First-principles data

| Compound | Space group | System | Theory | Volume [A^3/atom] | experimental value |
|---|---|---|---|---|---|
| MgMn3V4O12 | Im-3 | - | MACE-MPA-0 (machine-learned potential) | 10.5 | - |
| NaLiNbO2 | P3m1 | at 7.5 GPa | PBE | 11.7 | - |
| LaAlO3 (lanthanum aluminum oxide) | I4/mcm | - | RPBE | 11.4 | LaAlO3 (Pm-3m): volume = 11.11 Å³/atom (diffraction) |
| SnSi5C6 | R3 | -0.8% biaxial strain in the (0001) plane | GFN1-xTB (tight binding) | 11.4 | - |